optB86b-vdW+U gives BaSrZr2O6 (Fm-3m) a theoretical VBM–CBM gap of 3.30 eV.

LDA gives SnSi<sub>5</sub> (C2/m, monoclinic) ((100) biaxial strain, ε = +3%) (remark: doubtful) a strain energy of 21.28 meV/atom.

PBE gives ordered AgSe<sub>0.5</sub>Te<sub>0.5</sub> (R-3m, rhombohedral) a mean density of states in a window of roughly ±0.2 eV centred on E<sub>F</sub> of 0.523 states/eV per atom and a Fermi-surface average of v<sub>F</sub> of 7.338 10⁵ m/s.

r2SCAN predicts that Ag2CuSn (P21/m) (+1% biaxial strain in the (001) plane) has a mean density of states in a window of roughly ±0.2 eV centred on E<sub>F</sub> of 0.244 states/eV per atom, a strain energy of 0.799 meV/atom and an average of the two in-plane principal stresses (tension taken as positive) of 0.727 GPa.

revTPSS gives ZrTi<sub>5</sub>N<sub>6</sub> (C2/m, monoclinic) a mean density of states in a window of roughly ±0.4 eV centred on E<sub>F</sub> of 0.403 states/eV per atom.

As measured, CsBr (Pm-3m) has a highest zone-centre phonon of 76.39 cm⁻¹ (measured phonon dispersion). r2SCAN predicts that rock-salt CsBr (Fm-3m) (remark: without LO-TO splitting) has a maximum zone-center phonon frequency (no LO-TO splitting) of 74 cm-1.

MACE-MPA-0 (machine-learned potential) predicts that a freestanding sheet of tungsten(IV) sulfide (uniaxial Δa/a<sub>0</sub> = +1% at fixed transverse dimensions, with a the shortest lattice vector) (remark: without LO-TO splitting) has a maximum zone-center phonon frequency (no LO-TO splitting) of 418 cm-1.

PBE predicts that CoH<sub>3</sub> (R-3c, rhombohedral) has a formation energy of 0.30 eV atom⁻¹.

revPBE gives MnNiAl (P6<sub>3</sub>/mmc, hexagonal) (-1% axial strain in the [1-100] direction) a net spin moment of 1.08 μB/atom.

Experiment gives LuIn3 (Pm-3m) a volume of 23.59 Å³/atom (diffraction). r2SCAN predicts that LuIn3 (Pm-3m) has an atomic volume of 23.7 Å3/atom.

PET-OMat-S (machine-learned potential) predicts that TlInAsI (Fmmm, orthorhombic) has a lowest q = 0 optical phonon frequency ν<sub>opt</sub> (minus sign if imaginary) of -26.89 cm-1.

PBEsol gives ordered Sc<sub>0.5</sub>Al<sub>0.5</sub>N (R-3m, rhombohedral) (under biaxial strain of +2% in the (0001) plane, other dimensions fixed) a theoretical minimum direct energy gap of 1.581 eV.

LDA predicts that ordered Ga<sub>0.5</sub>Al<sub>0.5</sub>As<sub>0.5</sub>Sb<sub>0.5</sub> (P3m1, trigonal) ((0001) biaxial strain, ε = +1%) has an ε<sub>⊥</sub> (normal to the (0001) plane) of -0.429 %.

r2SCAN gives 19H-carborundum ((0001) biaxial strain, ε = -1.5%) a strain energy of 9.500 meV/atom and an average of the two in-plane principal stresses (tension taken as positive) of -10.02 GPa.

PBEsol predicts that Ba<sub>2</sub>Pt<sub>5</sub>Pd<sub>5</sub> (Cmmm, orthorhombic) (under biaxial strain of -2.25% in the (001) plane, other dimensions fixed) has an average nearest-neighbor distance of 2.728 Å, a distance from palladium to the closest atom in its first coordination shell of 2.664 Å and a longest Pd bond length in the first coordination shell of 2.681 Å.

r2SCAN predicts that ordered In<sub>0.5</sub>Al<sub>0.5</sub>P<sub>0.5</sub>As<sub>0.5</sub> (R3m, rhombohedral) has an atomic volume of 24.3 Å3/atom.

PBEsol gives TiNbO<sub>4</sub> (P-4m2, tetragonal) (under an applied pressure of 3 GPa) a net spin moment of 0.15 μB/atom.

CHGNet 0.3.0 (machine-learned potential) gives Sr3HfMn2O9 (P4/mmm) (remark: not the ground state) a lowest q = 0 optical phonon frequency ν<sub>opt</sub> (minus sign if imaginary) of -126.4 cm-1.

PBE+D3(BJ) predicts that ordered In<sub>0.75</sub>Ga<sub>0.25</sub>Sb (P3m1, trigonal) (remark: doubtful) has a mean density of states in a window of roughly ±0.2 eV centred on E<sub>F</sub> of 0.027 states/eV per atom.

AM05 gives GaAl<sub>2</sub>B<sub>3</sub>N<sub>6</sub> (P3m1, trigonal) an electron band mass of 0.57 mₑ.

HSE06@PBE gives ordered RuGe<sub>0.25</sub>Si<sub>0.75</sub> (R3, rhombohedral) ((0001) biaxial strain, ε = -3%) (remark: doubtful: the step to a band edge, which was taken from another method's bands, may not hold here) a theoretical minimum direct energy gap of 0.274 eV.

rSCAN gives potassium dichloroargentate(I) (P-3m1, trigonal) (keeping the RbAgCl<sub>2</sub> lattice) a hole eff. mass (directional harmonic avg.) of 1.706 mₑ.

SevenNet-l3i5 (machine-learned potential) gives ordered Ta<sub>0.5</sub>Nb<sub>0.5</sub>O<sub>2</sub> (Cmmm, orthorhombic) an atomic volume of 12.2 Å3/atom.

r2SCAN gives ordered AlP<sub>0.5</sub>As<sub>0.5</sub> (R3m, rhombohedral) ((0001) biaxial strain, ε = +2.4%) an atomic volume of 22.5 Å3/atom.